First-principles data

## trigonal WCs₄TeO₆ (P3)
DFT-LDA results
remark: doubtful
electron effective mass m*: 3.56 m_0

## monoclinic AuInS₃ (Cc)
DFT (PBEsol) results
electron effective mass m*: 0.71 m_0

## YNbO4 (P4/nbm)
DFT (PBEsol) results
electron effective mass m*: 3.48 m_0

## tetragonal ZnCd₂S₃ (I-4m2), +3% [100] uniaxial strain, lateral dimensions fixed
DFT-LDA results
electron effective mass m*: 0.13 m_0

## orthorhombic SiGe₃O₈ (Immm)
DFT-LDA results
electron effective mass m*: 0.29 m_0

## AgBr (Cmcm)
DFT (PBE) results
electron effective mass m*: 0.18 m_0
experiment: AgBr (Fm-3m): electron mass = 0.215 m_e

## trigonal Zn₂SSe (P3m1), (0001) plane strained biaxially by -1.5%
PBE+D3 results
electron effective mass m*: 0.14 m_0

## 27R-SiC (R3m), +3% biaxial (0001) strain at constant perpendicular cell length
GFN1-xTB (tight binding) results
electron effective mass m*: 0.61 m_0
experiment: unstrained SiC (phase not stated): electron mass = 0.6 m_e (mean value)

## orthorhombic Ge₃Si₃N₈ (Imm2), (100) plane strained biaxially by +1.5%
r2SCAN meta-GGA results
electron effective mass m*: 0.37 m_0

## cubic WO₃ (Pm-3m)
vdW-DF-C09 results
remark: doubtful
electron effective mass m*: 0.22 m_0
experiment: WO3 (P21/c): electron mass = 0.9 m_e (298 K, approximate value)

## Ca2Bi2Se5 (P-3m1), on the lattice of Pb2Bi2Se5
LDA (VWN) results
electron effective mass m*: 0.19 m_0

## rhombohedral LaNaSeTe (R3m)
DFT (PBEsol) results
electron effective mass m*: 0.48 m_0

## trigonal Zn₃S₂Se (P3m1), (0001) plane strained biaxially by +4.5%
DFT (PBE) results
electron effective mass m*: 0.13 m_0

## monoclinic Ti₃ZrO₈ (Cm), (100) plane strained biaxially by +2.4%
r2SCAN+D3(BJ)-ATM results
electron effective mass m*: 2.47 m_0

## hexagonal B₄N₃P (P-6m2)
rev-vdW-DF2 results
remark: doubtful: the gap is so narrow that the bands may be inverted
electron effective mass m*: 0.05 m_0

## tetragonal TiZrO₄ (I-4m2), ε_[001] = -3%, uniaxial
DFT (PBE) results
electron effective mass m*: 0.73 m_0

## CsPt2Se3 (R-3m)
DFT (PBEsol) results
electron effective mass m*: 0.38 m_0

## orthorhombic Zn₃CaO₄ (Amm2)
WC results
electron effective mass m*: 0.24 m_0

## orthorhombic Al₂ScYO₆ (Imm2)
mBJ results
electron effective mass m*: 1.92 m_0

## tetragonal ZrHfCa₂O₆ (P4/mmm)
DFT (PBEsol) results
electron effective mass m*: 0.50 m_0

## CaSnTi2O6 (Pmm2)
DFT (PBE) results
remark: doubtful
electron effective mass m*: 1.15 m_0

## monoclinic MgNaBO₃ (C2/c)
PBE+D3(BJ) results
electron effective mass m*: 0.47 m_0

## orthorhombic GeSiO₄ (Cmmm), at the lattice parameters of SnSiO₄
SCAN results
electron effective mass m*: 0.24 m_0

## hexagonal HfSiC₂ (P6₃mc), (0001) plane strained biaxially by +1.6%
mBJ results
remark: doubtful: the k-points may have missed a band edge, or a crossing of bands
electron effective mass m*: 0.72 m_0

## BaSrZr2O6 (P4/mmm), +1.5% biaxial strain in the (001) plane
DFT (PBEsol) results
electron effective mass m*: 0.50 m_0

## double perovskite TiCa₂SiO₆, +4.5% biaxial (001) strain at constant perpendicular cell length
DFT (PBEsol) results
electron effective mass m*: 1.14 m_0

## orthorhombic Zn₂Mg₃S₅ (Immm), -3% [010] uniaxial strain, lateral dimensions fixed
DFT (PBEsol) results
electron effective mass m*: 0.30 m_0

## trigonal GeSi₇C₈ (P3m1)
GFN1-xTB (tight binding) results
electron effective mass m*: 0.55 m_0

## rhombohedral Al₂YLaO₆ (R32)
optB86b-vdW results
electron effective mass m*: 1.32 m_0

## alpha-NaS, ε_[1-100] = -1%, uniaxial
PBE+D4 results
electron effective mass m*: 0.38 m_0

## tetragonal TaLuO₄ (I-4m2)
r2SCAN meta-GGA results
remark: doubtful
electron effective mass m*: 0.52 m_0

## LiNiO6Cl (P312), -1% biaxial strain in the (11-20) plane
DFT (PBE) results
electron effective mass m*: 2.63 m_0